Simulation summary

## CaCd2ZnSe4 (space group I-42m, No. 121)
r2SCAN+rVV10 results
net spin moment: 0.00 μ_B/atom

## SrAu2SiSe4 (space group I222)
r2SCAN+rVV10 results
compression modulus: 34 GPa

## PrHg6(0 0 1) slab (space group P4/mmm, No. 123)
DFT-r2SCAN results
vacuum work function: 3.61 eV

## Mn2CoB2 (space group Cmmm, No. 65)
DFT-r2SCAN results
mean atomic volume: 9.2 Å³ per atom

## Li2MnTi3O8 (space group P31c, No. 159)
r2SCAN+U results
compression modulus: 125 GPa

## K6CoSe4 (space group P63mc)
Meep, on r2SCAN with the gap of HSE06 results
WGP extinction ratio at 193 nm: 23.9 dB
wire-grid transmission for the passed polarisation at 193 nm: 32 %

## CdTe(1 1 0) slab
DFT-r2SCAN results
ionization energy: 5.52 eV
measured: ionisation energy 5.8 eV ((110) face)

## Sc7In3 (space group Immm, No. 71)
r2SCAN+rVV10 results
ratio of the second-largest to the largest principal plasma energy: 0.76
planar-surface αs: 48 %
visible light transmittance of a film 10 nm thick: 34 %
plasmonic quality factor −ε1/ε2 at 633 nm: 0.11
reflectivity at 633 nm: 51 %
difference in reflectivity between polarization directions at a wavelength of 633 nm: 7 points

## AgPtAsS2(0 1 0) slab (space group Cmc21, No. 36)
r2SCAN+rVV10 results
E_surf: 0.75 J m⁻²

## chalcopyrite ZnGeP2 (space group I-42d, No. 122)
Boltzmann equation in r2SCAN results
wave-like tunneling fraction of the lattice thermal conductivity at room temperature from the Boltzmann transport equation with r2SCAN: 0.50 %
r2SCAN anisotropy ratio (max/min) of the lattice thermal conductivity κL at room temperature: 1
r2SCAN phonon thermal conductivity κph in the direction of poorest heat conduction at room temperature: 41.52 W/m·K
mean fractional phonon linewidth ⟨Γ/ω⟩ at room temperature from r²SCAN: 0.7 %
BTE-calculated mean phonon thermal conductivity κph at room temperature using the r²SCAN functional: 41.57 W/m·K
measured: thermal conductivity 0.35 W/(cm K) (chalcopyrite, single crystal)

## TlCu4Se3 (space group P4/mmm, No. 123)
DFT-r2SCAN results
elastic shear modulus: 17 GPa
Young modulus: 47 GPa

## Ge3AsTe6 (space group P21/m, No. 11)
DFT-HSE06 results
theoretical bandgap energy: 0.00 eV

## LiCa3Sb (space group Cmcm, No. 63)
r2SCAN, from the optical spectrum results
Drude plasma energy ħω_p: 2.59 eV

## BiMnGaO5 (space group Pbam, No. 55)
r2SCAN+U results
net spin moment: 0.00 μ_B/atom

## Ag4Mn3O8 (space group R32, No. 155)
DFT-HSE06 results
theoretical bandgap energy: 2.08 eV

## NbMnCo4(2 1 0) slab (space group F-43m, No. 216)
DFT-r2SCAN results
E_surf: 2.70 J m⁻²

## Ca3SnSe4 (space group P4/mmm, No. 123)
DFT-r2SCAN results
elastic shear modulus: 33 GPa
Young modulus: 81 GPa

## CuAu-ordered GaAlAs2 (space group P-4m2), temperature: 300
DFT-r2SCAN results
highest principal lattice thermal conductivity (LTC) at room temperature from an r2SCAN phonon BTE calculation: 45.19 W/m·K
isotropic average of the lattice thermal conductivity tensor at room temperature without isotopic disorder (phonon Boltzmann equation, r2SCAN meta-GGA): 43.88 W/m·K
relative weight of four-phonon processes in the scattering of heat-conducting phonons at room temperature (r2SCAN Boltzmann transport): 10.0 %
cutoff MFP giving half of the total lattice thermal conductivity at room temperature by the BTE with the r2SCAN meta-GGA: 241.8 nm
r2SCAN-BTE κl ∥ a at room temperature: 45.19 W/m·K
κph(300 K) parallel to b from the Peierls–Boltzmann equation at the r²SCAN level: 45.19 W/m·K
measured: Al0.5Ga0.5As (alloy, F-43m): thermal conductivity 11 W/(m K) (alloy)

## CuZn2GaTe4 (space group I-42m), (102) surface
DFT-r2SCAN results
E_surf: 0.36 J m⁻²

## CaDyScSe4 (space group Pnma, No. 62)
DFT-HSE06 results
remark: 4f levels left out
theoretical direct gap Eg^dir: 1.79 eV

## NaBaSi (space group Cmcm, No. 63)
DFT-r2SCAN results
r2SCAN resistivity of a square wire of width 8 nm at room temperature, including any spin-orbit correction: 29.7 μΩ-cm
r2SCAN Drude scattering time τ of electrons at room temperature, including any SOC correction: 21.6 fs
phonon contribution to the resistivity at 77 K from Ziman's formula with the r2SCAN functional and any spin-orbit coupling (SOC) correction: 4.12 μΩ-cm
plasma frequency (r2SCAN, with any SOC correction): 3.11 eV
relative increase in electron-phonon resistivity with temperature at room temperature in r²SCAN (spin-orbit correction included, if any): 0.357 % per K
maximum-to-minimum directional resistivity ratio from r2SCAN with any spin-orbit coupling correction: 24.40

## K2SnSe3 (space group P-1, No. 2)
DFT-r2SCAN results
mean atomic volume: 33.9 Å³ per atom

## HfTaSe (space group P4/nmm, No. 129), spin-orbit: if heavy
Eliashberg theory (on r2SCAN's linear response, with PBEsol's spin-orbit correction) results
Tc (isotropic Migdal–Eliashberg): 5.0 K
anisotropic Eliashberg Tc (r2SCAN, with any spin-orbit correction): 5.7 K
EPC constant λ: 0.76
logarithmic average phonon frequency ω_log in r2SCAN, including any spin-orbit correction: 13.9 meV
Sommerfeld constant from r2SCAN with any spin-orbit coupling correction included: 9.85 mJ/(mol K²)
intrinsic London penetration depth from r²SCAN, with any correction for spin-orbit coupling: 80 nm

## α-Bi2Te3
r2SCAN+rVV10 results
highest principal lattice thermal conductivity (LTC) at room temperature from an r2SCAN phonon BTE calculation: 2.20 W/m·K